Computed values

Crystal; Space group; Case; experimental value; Functional; Remark; Volume [Å^3/atom]
tetragonal V3Zn2; No. 139; +0.5% [110] uniaxial strain; -; r²SCAN; -; 13
cubic IrRuZnGa; No. 216; -; -; PET-OMat-S (machine-learned potential); -; 14
C14H24Ge2; C2/m; -; -; r2SCAN+D3(BJ)-ATM+SOC; -; 10
Sr3NiN2O; P4/mmm; -; -; r²SCAN; -; 18
orthorhombic Hf3PAs; No. 63; -; -; HISS; -; 19
CdI2-type nickel ditelluride; -; -; volume = 22.94 Å³/atom (diffraction); LDA; -; 22
GeHfO3; Pm-3m; -; -; PET-OMAD-S (machine-learned potential); -; 13
orthorhombic Ca8BiPTe4Br2; No. 21; -; -; PET-OMat-S (machine-learned potential); -; 31
tetragonal Ca2Zn5Al2; No. 123; -; -; optPBE-vdW; -; 21
monoclinic ordered In2S2Se0.5Te0.5; No. 12; -; -; LDA; -; 22
tetragonal FeGaAl; No. 107; at a pressure of 8 GPa; -; r2SCAN+rVV10; -; 12
cubic Sn2Ge; No. 225; -; -; vdW-DF-cx; -; 28
C8H2F4O4; C2/m; at 4.5 GPa; -; r2SCAN+D3(BJ); -; 10
YNi2B2; Fddd; +1% uniaxial strain along [001]; -; r²SCAN; -; 12
tetragonal ZrRh6Ga; No. 123; -; -; PET-OMat-S (machine-learned potential); -; 15
Nb2MnIr3; Cmmm; spins 120° spiral; -; r²SCAN; doubtful; 15
monoclinic TiPdAu6; No. 12; -1% [100] uniaxial strain; -; r²SCAN; -; 17
monoclinic ordered Sn0.5Si1.5GeC; No. 8; at a pressure of 1.5 GPa; -; PET-OMat-S (machine-learned potential); -; 16
CoRh; P-3m1; -; -; PBEsol; -; 12
CuAl2-type In2Cu; I4/mcm; -; -; SevenNet-0 (machine-learned potential); -; 20
Pd5Cu; Cmmm; -0.75% biaxial strain in the (001) plane; -; MEAM (force field); -; 14
orthorhombic PbGe2Si5; No. 25; +2.4% [001] uniaxial strain; -; PET-OMAD-S (machine-learned potential); -; 23
B2 TiRu; -; -; volume = 14.42 Å³/atom (diffraction); vdW-DF3-opt2; -; 14
monoclinic Ag2ZnAsSeS3; No. 8; ordered, space group Cm, 67% unlike pairs; -; PBEsol; -; 22
monoclinic BaSrPt2Zn3; No. 8; -; -; PBEsol; -; 22
tetragonal Nb4W5; No. 139; -; -; PET-OMAD-S (machine-learned potential); -; 16
FeIrPt6; I4/mmm; -; -; r²SCAN; -; 15
trigonal WSSe; No. 156; under biaxial strain of +1.5% in the (0001) plane; -; PET-OMat-S+D3(BJ) (machine-learned potential); -; 19
monoclinic Sc4Co2Sn5; No. 12; -; -; MACE-MPA-0 (machine-learned potential); -; 21
cubic Cs6TeSO8F2; No. 216; under biaxial strain of +3% in the (111) plane; -; r²SCAN; -; 26
monoclinic Ge6H22N2O6P2; No. 14; -; -; r2SCAN+D3(BJ); -; 12
trigonal ZrTaNi2Au2Al2; No. 156; -; -; PBEsol; -; 16